Simulation summary

MACE-MPA-0 (machine-learned potential) run on Nb6CN2 (P-31m), P-31m order with 33% unlike pairs finished: Voigt–Reuss–Hill shear modulus = 91.48 GPa, aggregate Young's modulus Y (VRH) = 244.9 GPa, max. Γ phonon freq. (computed cell) = 603.6 cm⁻¹, energy difference ΔE with respect to the P312 ordered configuration = -7.448 meV per atom
Stillinger-Weber (force field) run on CdHg3Se2Te2 (Pm) finished: Voigt–Reuss–Hill shear modulus = 18.13 GPa, aggregate Young's modulus Y (VRH) = 48.16 GPa
MACE-MPA-0 (machine-learned potential) run on TbZn2Ga (Fm-3m) finished: Voigt–Reuss–Hill shear modulus = 4.93 GPa, aggregate Young's modulus Y (VRH) = 14.36 GPa, elastic stiffness coefficient c11 = 71.29 GPa, elastic stiffness coefficient c12 = 48.53 GPa, elastic stiffness coefficient c44 = 2.59 GPa, ν (Hill average) = 0.457
LDA run on CdHgTe2 (P3m1) finished: Voigt–Reuss–Hill shear modulus = 14.26 GPa, aggregate Young's modulus Y (VRH) = 38.72 GPa, elastic stiffness coefficient c11 = 65.49 GPa, elastic stiffness coefficient c12 = 38.47 GPa, elastic stiffness coefficient c13 = 30.66 GPa, elastic stiffness coefficient c33 = 77.22 GPa
GFN1-xTB (tight binding) run on rock-salt GaP (Fm-3m) finished: Voigt–Reuss–Hill shear modulus = 35.69 GPa, aggregate Young's modulus Y (VRH) = 93.28 GPa, energy difference ΔE with respect to the zincblende phase = 350.7 meV per atom, ν (Hill average) = 0.307, polycrystalline longitudinal sound velocity = 5.340 km/s, transverse acoustic velocity vT in polycrystalline form = 2.819 km/s; vs experimental value: GaP (F-43m): shear modulus 56 GPa (polycrystal, 298 K), Young's modulus 140 GPa, Poisson's ratio 0.31 (single crystal), longitudinal speed of sound 6.32 km/s (298 K), transverse speed of sound 3.75 km/s
Stillinger-Weber (force field) run on Cd3HgSTe3 (Pm) finished: Voigt–Reuss–Hill shear modulus = 20.75 GPa, aggregate Young's modulus Y (VRH) = 54.22 GPa, ν (Hill average) = 0.306, polycrystalline longitudinal sound velocity = 3.439 km/s, transverse acoustic velocity vT in polycrystalline form = 1.817 km/s, θD from the mean sound velocity = 191.6 K
PET-MAD-S 1.6+D3(BJ) (machine-learned potential) run on GaAl3As3Sb (R3m) finished: Voigt–Reuss–Hill shear modulus = 35.74 GPa, aggregate Young's modulus Y (VRH) = 90.38 GPa, elastic stiffness coefficient c11 = 116.5 GPa, elastic stiffness coefficient c12 = 40.07 GPa, elastic stiffness coefficient c13 = 32.58 GPa, elastic stiffness coefficient c33 = 131.9 GPa
GGA-PBEsol run on Mg2SnGeO6 (R3) finished: Voigt–Reuss–Hill shear modulus = 86.61 GPa, aggregate Young's modulus Y (VRH) = 220.0 GPa, elastic stiffness coefficient c11 = 317.0 GPa, elastic stiffness coefficient c12 = 129.8 GPa, elastic stiffness coefficient c13 = 79.88 GPa
EAM (force field) run on Ni (Fm-3m) finished: Voigt–Reuss–Hill shear modulus = 85.49 GPa, aggregate Young's modulus Y (VRH) = 221.3 GPa, elastic stiffness coefficient c11 = 244.5 GPa, elastic stiffness coefficient c12 = 147.2 GPa, elastic stiffness coefficient c44 = 124.7 GPa, ν (Hill average) = 0.295; vs experimental value: shear modulus 76 GPa (typical value), Young's modulus 200 GPa (fcc, 298 K), C11 247 GPa (fcc, 300 K), C12 153 GPa (fcc), C44 124.2 GPa (single crystal, 300 K), Poisson's ratio 0.312 (fcc)
MACE-MPA-0 (machine-learned potential) run on Pd5CaSe (P4/mmm) finished: Voigt–Reuss–Hill shear modulus = 32.35 GPa, aggregate Young's modulus Y (VRH) = 87.18 GPa, elastic stiffness coefficient c11 = 124.8 GPa, elastic stiffness coefficient c12 = 81.96 GPa, elastic stiffness coefficient c13 = 76.14 GPa, elastic stiffness coefficient c33 = 138.2 GPa
PET-OMat-S (machine-learned potential) run on Mg3CdN2I2 (Cmm2) finished: Voigt–Reuss–Hill shear modulus = 18.97 GPa, aggregate Young's modulus Y (VRH) = 50.40 GPa
PET-OMat-S (machine-learned potential) run on Fe3Co2Ni (P4/mmm) finished: Voigt–Reuss–Hill shear modulus = 36.17 GPa, aggregate Young's modulus Y (VRH) = 101.0 GPa, elastic stiffness coefficient c11 = 171.7 GPa, elastic stiffness coefficient c12 = 170.9 GPa, elastic stiffness coefficient c13 = 150.6 GPa, elastic stiffness coefficient c33 = 184.4 GPa
PBE+D3(BJ) run on β-InSe finished: Voigt–Reuss–Hill shear modulus = 14.70 GPa, aggregate Young's modulus Y (VRH) = 37.51 GPa, elastic stiffness coefficient c11 = 64.12 GPa, elastic stiffness coefficient c12 = 21.34 GPa, elastic stiffness coefficient c13 = 12.67 GPa
PET-OMat-S (machine-learned potential) run on Ca2Cd2AlAs (P-6) finished: Voigt–Reuss–Hill shear modulus = 24.75 GPa, aggregate Young's modulus Y (VRH) = 62.71 GPa, elastic stiffness coefficient c11 = 72.63 GPa, elastic stiffness coefficient c12 = 28.09 GPa, elastic stiffness coefficient c13 = 33.53 GPa, elastic stiffness coefficient c33 = 67.82 GPa
MACE-MPA-0 (machine-learned potential) run on GaBN2 (P3m1) finished: Voigt–Reuss–Hill shear modulus = 109.2 GPa, aggregate Young's modulus Y (VRH) = 283.5 GPa, elastic stiffness coefficient c11 = 353.7 GPa, elastic stiffness coefficient c12 = 165.5 GPa, elastic stiffness coefficient c13 = 123.5 GPa, elastic stiffness coefficient c33 = 604.5 GPa
PET-MAD-S 1.6+D3(BJ) (machine-learned potential) run on Ru4Ge3Sn (R3) finished: Voigt–Reuss–Hill shear modulus = 70.87 GPa, aggregate Young's modulus Y (VRH) = 184.7 GPa, elastic stiffness coefficient c11 = 256.5 GPa, elastic stiffness coefficient c12 = 110.6 GPa, elastic stiffness coefficient c13 = 102.0 GPa, elastic stiffness coefficient c33 = 262.3 GPa